First-principles data

LaAg₁₀Al₂ in Fmmm, orthorhombic / anisotropic Eliashberg theory in r2SCAN / r2SCAN superconducting critical temperature from the anisotropic Eliashberg equations with any spin–orbit coupling (SOC) correction applied 0.0 K
ZrGe2 in Cmcm / r2SCAN / volume per atom 18.3 Å^3/atom; vs measured: volume = 17.78 Å³/atom (diffraction)
KBaCu₂Te₄ in I4mm, tetragonal, (1 1 6) face / PBEsol / surface formation energy 0.35 J/m²
Sr2OTe in P4/nmm / r2SCAN / r2SCAN phonon thermal conductivity in the a direction at room temperature from Boltzmann transport theory 4.43 W/m-K / lattice thermal conductivity along the b axis at room temperature (BTE, r2SCAN) 4.43 W/m-K / c-axis lattice thermal conductivity at room temperature from the Boltzmann transport equation with r2SCAN 3.01 W/m-K / mean free path above which phonons carry half of the heat at room temperature (Boltzmann transport, r²SCAN) 15.1 nm / isotope-pure κph at room temperature, averaged over directions (BTE, r2SCAN) 4.01 W/m-K / four-phonon contribution to the total scattering rate of heat-carrying phonons at room temperature (BTE, r2SCAN) 15.1 %
Cu₂ZnSiTe₃S in Cm, monoclinic / r2SCAN / ΔHf -0.31 eV/atom
NbSn in P6₃/mmc, hexagonal / r2SCAN / B0 112 GPa
PdSnSe₂ in Pmn2₁, orthorhombic / r2SCAN+rVV10 / G-modulus 32 GPa / Young's modulus 84 GPa
Cs₃MnBr₅ in I4/mcm, tetragonal, (1 0 1) face / r2SCAN / surface formation energy 0.16 J/m²
SrIrIn₅ in P4/mmm, tetragonal / r2SCAN / mass density 8.28 g/cm³ / energy above the lowest-energy combination of other phases 27 meV atom⁻¹ / crystal binding energy relative to isolated atoms 3.38 eV/atom / density of states at the Fermi level 0.30 per eV per atom
Ta₄MoFe in P4/mmm, tetragonal / r2SCAN / ratio of the second-largest to the largest principal plasma energy 1 / flat-surface absorptance averaged over the solar spectrum 37 % / daylight transmittance at a film thickness of 10 nm 18 % / LSPR quality factor −ε′/ε″ (λ = 633 nm) 0.12 / reflectance at 633 nm 61 % / polarization contrast in reflectance at 633 nm 3 points
CaMgO₂ in R3̄m, rhombohedral / HSE06 / computed band-gap energy 6.05 eV
ZnIn₂SnP₄ in I4̄, tetragonal, bands: hse06, direction: fastest, kelvin: 300, field: 100, length: 50, height: 0.5 / ensemble Monte Carlo (on r2SCAN's valleys corrected by HSE06, with an input set by hand) (remark: with an input chosen by hand) / mean electron velocity over the first 50 nm of travel (E = 100 kV/cm) 4.57 10⁷ cm/s / μe along the field (Monte Carlo) 4200 cm²/Vs